First-principles data

Calculations on C substituting for N (next to 1 Ga and 3 In) in In2GaN3 (C2221) (1 in 12) with HSE06 yield a calculated widest band gap in the vicinity of the Fermi level of 0.637 eV and a calculated occupied-unoccupied gap of 0.000 eV.
Calculations on Se incorporated on the O sublattice (next to 2 Sn) in Ruddlesden-Popper SnBa2O4 (I4/mmm, #139) (1 of 20 replaced) with PBEsol yield a calculated widest band gap in the vicinity of the Fermi level of 2.225 eV and a calculated occupied-unoccupied gap of 2.225 eV.
When SrP2 (P21/c) is measured, the band gap is 1.3 eV (UV-vis spectroscopy). Calculations on SrP2 (P21/c, #14) with r2SCAN+D3(BJ) yield a calculated widest band gap in the vicinity of the Fermi level of 0.990 eV and a calculated occupied-unoccupied gap of 0.990 eV.
Calculations on N incorporated on the O sublattice (next to 1 H and 1 S) in cobaltkieserite (H2CoSO5) (10% N doping) with OFR2 (remark: doubtful: the moment doesn't fit the electron count, so bands are partly filled on this k-mesh) yield a calculated widest band gap in the vicinity of the Fermi level of 1.482 eV and a calculated occupied-unoccupied gap of 0.000 eV.
In the lab, CdTe (F-43m) shows a band gap of 1.4 eV (298 K, direct). Calculations on zincblende CdTe with HSE06 yield a calculated widest band gap in the vicinity of the Fermi level of 1.565 eV and a calculated occupied-unoccupied gap of 1.565 eV.
With LDA, we obtain for AuAgS (P21/m, #11) a calculated widest band gap in the vicinity of the Fermi level of 0.533 eV and a calculated occupied-unoccupied gap of 0.533 eV.
With r2SCAN+D3(BJ), we obtain for a neutral vacancy on the S sublattice (next to 1 Be, 1 Cd and 2 Zn) in Zn3Cd2Be2S7 (Cm, #8) (calculated in a cell of 42 atoms) a calculated widest band gap in the vicinity of the Fermi level of 2.561 eV and a calculated occupied-unoccupied gap of 2.561 eV.
Calculations on CrRbCl3 (C2/c, #15) with HSE06 (remark: not the ground state) yield a calculated widest band gap in the vicinity of the Fermi level of 3.210 eV, a calculated occupied-unoccupied gap of 3.210 eV and a maximum atom-resolved spin moment of 3.714 μB.
Calculations on Mg incorporated on the Cu sublattice in Cs4Cu2SbBi (Amm2, #38) (1 of 8 replaced) with PBEsol yield a calculated widest band gap in the vicinity of the Fermi level of 0.772 eV and a calculated occupied-unoccupied gap of 0.000 eV.
Calculations on BiInPt2Ti2 (Fdd2, #43) with r2SCAN-L yield a calculated widest band gap in the vicinity of the Fermi level of 0.755 eV and a calculated occupied-unoccupied gap of 0.755 eV.
Calculations on VBaS2O8 (R-3, #148) with TASK yield a calculated widest band gap in the vicinity of the Fermi level of 2.792 eV and a calculated occupied-unoccupied gap of 2.792 eV.
With GAM, we obtain for Ca2LiNSe (P4/mmm, #123) a calculated widest band gap in the vicinity of the Fermi level of 0.688 eV and a calculated occupied-unoccupied gap of 0.688 eV.
With N12, we obtain for Nb2Ba4O9 (P63/m, #176) a calculated widest band gap in the vicinity of the Fermi level of 3.781 eV and a calculated occupied-unoccupied gap of 3.781 eV.
Calculations on ZnCd3Mg2Te6 (Cm, #8) with HSE06 yield a calculated widest band gap in the vicinity of the Fermi level of 2.047 eV and a calculated occupied-unoccupied gap of 2.047 eV.
When GaCuSe2 (I-42d) is measured, the band gap is 1.63 eV (chalcopyrite, 298 K, one of two listed values). Calculations on chalcopyrite GaCuSe2 with r2SCAN0 yield a calculated widest band gap in the vicinity of the Fermi level of 2.244 eV and a calculated occupied-unoccupied gap of 2.244 eV.
With r2SCAN+SOC, we obtain for Al3GaP2Sb2 (Cm, #8) a calculated widest band gap in the vicinity of the Fermi level of 0.805 eV and a calculated occupied-unoccupied gap of 0.805 eV.
Calculations on a neutral vacancy on the F sublattice (site 3 of 3) in CrF5 (C2/c, #15) (calculated in a cell of 36 atoms) with HSE06 (remark: doubtful) yield a calculated widest band gap in the vicinity of the Fermi level of 1.823 eV.
Calculations on a neutral vacancy on the Cl sublattice (site 2 of 2) in In2YRbCl6 (R3, #146) (calculated in a cell of 30 atoms) with LDA yield a calculated widest band gap in the vicinity of the Fermi level of 2.514 eV and a calculated occupied-unoccupied gap of 0.232 eV.
With HSE06, we obtain for Al4Ga2InN7 (R3m, #160) a calculated widest band gap in the vicinity of the Fermi level of 2.506 eV and a calculated occupied-unoccupied gap of 2.506 eV.
Calculations on Ga8Te3Se4S (Pm) with r2SCAN+rVV10 yield a calculated widest band gap in the vicinity of the Fermi level of 1.009 eV and a calculated occupied-unoccupied gap of 1.009 eV.
With DD-r2SCANH, we obtain for W incorporated on the Ti sublattice in β-TiAl2O5 (Cmcm, #63) (1 of 6 replaced) a calculated widest band gap in the vicinity of the Fermi level of 3.230 eV, a calculated occupied-unoccupied gap of 2.665 eV and a total magnetization of the cell of 2 μB.
With GW (G0W0 from r2SCAN), we obtain for BiTl2NaI6 (R3, #146) a calculated widest band gap in the vicinity of the Fermi level of 3.699 eV and a calculated occupied-unoccupied gap of 3.699 eV.
Calculations on ordered In1.5Al0.5Se3 (Cm, #8) with rVV10 yield a calculated widest band gap in the vicinity of the Fermi level of 0.344 eV and a calculated occupied-unoccupied gap of 0.344 eV.
With HISS, we obtain for Ba2CdH6 (I4/mmm) a calculated widest band gap in the vicinity of the Fermi level of 2.570 eV and a calculated occupied-unoccupied gap of 2.570 eV.